Simulation summary

## AgCuSb (F-43m), (001) plane strained biaxially by -1.5%
DFT-PBEsol results
mean atomic volume: 18.8 Å^3/atom

## AlGaN2 (P4/mmm), +1.5% [100] uniaxial strain
DFT-r2SCAN results
mean atomic volume: 8.9 Å^3/atom

## InBSb2 (P-4m2), +2% uniaxial strain along [100], other dimensions held
DFT-r2SCAN results
remark: without LO-TO splitting
maximum zone-center phonon frequency (no LO-TO splitting): 489 cm^-1

## VMnCd (I4mm)
DFT-r2SCAN results
DOS within ~0.2 eV of EF: 0.434 states/eV per atom
average vF: 1.973 10⁵ m/s

## CuAl2-type FeGe2, pressure: 3 GPa
LAK results
magnetic moment: 0.58 μB per atom

## MgSe3Zn2 (P-3m1)
MACE-MPA-0 (machine-learned potential) results
Hill shear modulus: 35.35 GPa
aggregate Young's modulus Y (VRH): 90.39 GPa
second-order elastic constant C11: 117.8 GPa
second-order elastic constant C12: 45.49 GPa
second-order elastic constant C13: 41.41 GPa
second-order elastic constant C33: 119.5 GPa

## AgPt (Fddd)
DFT-r2SCAN results
DOS within ~0.4 eV of EF: 0.751 states/eV per atom
frequency of the highest optical mode at Γ in the computed cell: 191.0 cm^-1

## AlRh2Ta (P4/mmm)
r2SCAN+rVV10+SOC results
mean atomic volume: 14.3 Å^3/atom

## SrCuSi (I41md)
DFT-HSE06 results
mean atomic volume: 22.5 Å^3/atom

## O2Sr (Immm), pressure: 7.5 GPa
PET-MAD-S 1.6 (machine-learned potential) results
mean atomic volume: 14.1 Å^3/atom
experimental value: O2Sr (I4/mmm) at ambient pressure: volume = 13.76 Å³/atom (diffraction)

## CGaOSc (R-3m)
DFT-r2SCAN results
hole conductivity effective mass (directional harmonic mean): 0.299 m0

## Al4BSb5 (R3m)
DFT-r2SCAN results
DOS within ~0.2 eV of EF: 0.032 states/eV per atom

## Cd2Se3Te2Zn3 (R3m)
PET-OMat-S (machine-learned potential) results
remark: without LO-TO splitting
maximum zone-center phonon frequency (no LO-TO splitting): 217 cm^-1

## CuAuZnGeS4 (I-4)
DFT-r2SCAN results
mean atomic volume: 19.8 Å^3/atom

## Ba2BrN2 (C2/c)
DFT-r2SCAN results
minimum optical phonon frequency ω_min at the Γ point (imaginary modes negative): 57.84 cm^-1

## MgSrZn2 (R-3m)
r2SCAN+SOC results
ΔHf: -0.17 eV/atom

## Pt5W (P2/m)
DFT-HSE06 results
mean atomic volume: 15.2 Å^3/atom

## SrAuAs (P63/mmc)
DFT (LDA) results
remark: doubtful: it includes the strain energy of another functional's geometry
ΔHf: -0.97 eV/atom

## Rb3LaI6 (C2/m)
DD-RSH-CAM results
computed band-gap energy: 6.06 eV

## NbNi2 (Immm)
r2SCAN+rVV10 results
ΔHf: -0.22 eV/atom

## CaGeHZn (P4/nmm), constrained to the CaNiGeH lattice
DFT-PBEsol results
DOS within ~0.2 eV of EF: 0.238 states/eV per atom

## VMn3In2C2 (P3m1)
PET-OMat-S (machine-learned potential) results
Hill shear modulus: 80.35 GPa
aggregate Young's modulus Y (VRH): 197.6 GPa
second-order elastic constant C11: 239.7 GPa
second-order elastic constant C12: 71.46 GPa
second-order elastic constant C13: 63.94 GPa
second-order elastic constant C33: 219.7 GPa

## B3N2P (I-4m2), pressure: 20 GPa
DFT-r2SCAN results
mean atomic volume: 7.2 Å^3/atom

## NiO8Re2 (P-3m1), (0001) plane strained biaxially by +1%
RS-DDH results
maximum site-projected spin moment: 1.770 μB

## MgS2Te2Zn3 (R3m)
vdW-DF-cx results
mean atomic volume: 24.8 Å^3/atom

## BeCdTe4Zn2 (P-42m)
HISS results
computed band-gap energy: 2.62 eV

## BrCs2INa2Se (I4mm)
DFT-PBEsol results
Hill shear modulus: 3.98 GPa
aggregate Young's modulus Y (VRH): 10.20 GPa
second-order elastic constant C11: 26.02 GPa
second-order elastic constant C12: 6.56 GPa
second-order elastic constant C13: 5.06 GPa

## ZnGeN2 (R-3m)
DFT-r2SCAN results
conduction-band effective mass: 0.35 m0

## AuBa2Cu (P63/mmc)
DFT-PBEsol results
second-order elastic constant C33: 21.13 GPa
second-order elastic constant C44: 4.51 GPa
frequency of the highest optical mode at Γ in the computed cell: 148.3 cm^-1
formation energy referenced to the P63/mmc phases of BaCu and BaAu: -41.89 meV per atom
polycrystalline Poisson's ratio ν (Hill average): 0.313
longitudinal wave speed cL in a polycrystal: 2.233 km/s

## HfInZnZr (I4/mmm), pressure: 5 GPa
DFT-HSE06 results
computed band-gap energy: 0.00 eV

## BeCdSe2 (P-4m2), constrained to the BeZnSe2 lattice
WC results
computed smallest direct gap: 1.837 eV

## CuAl5 (P2/m)
MS2 results
DOS within ~0.2 eV of EF: 0.370 states/eV per atom